* Ga2AlP2As (space group Imm2): PET-OMAD-S (machine-learned potential) average volume per atom 21.0 Å3/atom
* GeAs2STe3 (space group R3m): r²SCAN+rVV10 average volume per atom 26.1 Å3/atom
* 8H-SiC (space group P63mc), +1% biaxial strain in the (0001) plane: PET-OMat-S (machine-learned potential) average volume per atom 10.7 Å3/atom [experiment: unstrained SiC (8-layer polytype, P63mc): volume = 10.34 Å³/atom (diffraction)]
* ZnAs2 (space group Pna21): DFT (r2SCAN) average volume per atom 23.3 Å3/atom [experiment: ZnAs2 (P21/c): volume = 23.29 Å³/atom (diffraction)]
* Ti2W (space group C2/m): vdW-DF3-opt2 average volume per atom 16.3 Å3/atom
* Ba4SbBiO (space group I4mm): r²SCAN0+SOC average volume per atom 37.0 Å3/atom
* SnSe2 (space group R-3m), at 3 GPa: vdW-DF-cx average volume per atom 24.8 Å3/atom [experiment: SnSe2 (P-3m1) at ambient pressure: volume = 25.64 Å³/atom (diffraction)]
* NiCu2In (space group P4/mmm): r²SCAN-L average volume per atom 13.6 Å3/atom